First-principles data

cesium cobalt oxide CsCoO2 [I-42d, No. 122] by r2SCAN+U → maximum local magnetic moment 2.72 μB, spontaneous magnetization 0.00 T, energy of the lowest non-ferromagnetic order relative to the ferromagnetic state -295 meV per magnetic atom; vs experiment: CsCoO2 (Cmce): ordered moment = 2.628 μB (for Co, 300 K, neutron powder diffraction)
PtSeS [F-43m, No. 216] by hybrid DFT (HSE06) → calculated bandgap energy 1.7 eV
Li3Sc2Ni2Zn3Sb5 [Imm2, No. 44] by DFT (r2SCAN) → V/N 20 Å³ per atom
lithium gallium silicide LiGa6Si [Cmc21, No. 36] by AMSET without the carriers' screening of phonons (r2SCAN's bands fitted to HSE06's, with spin-orbit coupling) → AMSET-calculated hole mobility μ_h at 900 K 45 cm² V⁻¹ s⁻¹, peak thermoelectric power factor (PF) for holes calculated with AMSET at 900 K 37.0 μW/(cm K²), p-type Seebeck coefficient S (10¹⁹ cm⁻³, 900 K, AMSET) 424 μV K⁻¹, p-type zT_max at 900 K for an assumed κ_lat 1.51, AMSET hole mobility along the second-best axis at 900 K 49 cm² V⁻¹ s⁻¹, intrinsic hole–polar-phonon scattering rate at 900 K 73.6 per ps
NaCoGeO4 [P21/m, No. 11], temperature: 300 by DFT (r2SCAN) → lattice thermal conductivity along the c axis at 300 K (BTE, r2SCAN) 4.15 W/(m K)
Sc3GaB [Pm-3m] by DFT (PBEsol) → bulk modulus B 82 GPa
Ge3SiO8 [P-421m, No. 113] by DFT (r2SCAN) → magnetization M 0.0 μ_B/atom
rubidium aluminum tin telluride Rb2Al4SnTe8 [C2, No. 5] by DFT (r2SCAN) → magnetization M 0.0 μ_B/atom
Zr3NiRuRhIn3 [P-6, No. 174] by DFT (r2SCAN) → V/N 19 Å³ per atom
InSn4Sb7 [P3m1] by r2SCAN+rVV10 → width of the hyperbolic energy window 0.00 eV, C*_ab 0.0, color coordinate L* 94, red–green coordinate a* 0.00, b* 0.0, lowest of the three principal plasma energies 4.20 eV
NaSb3S5 [C2/m, No. 12] by a learned potential, harmonic, on a structure that the potential relaxed and DFT didn't → lowest Γ-point optical phonon frequency from a machine-learned potential (negative if imaginary) -92 1/cm, MLIP highest zone-center phonon frequency without the non-analytical correction 337 1/cm, lowest vibrational wavenumber among modes that double the unit cell (machine-learned force field, negative when imaginary) -108 1/cm, most negative phonon frequency (MLIP, 0 if no imaginary modes) -108 1/cm, maximum phonon frequency (machine-learning potential) 343 1/cm
LiBO2 [Pbcm, No. 57], (001) slab by DFT (r2SCAN) → surface energy σ 0.1 J/m^2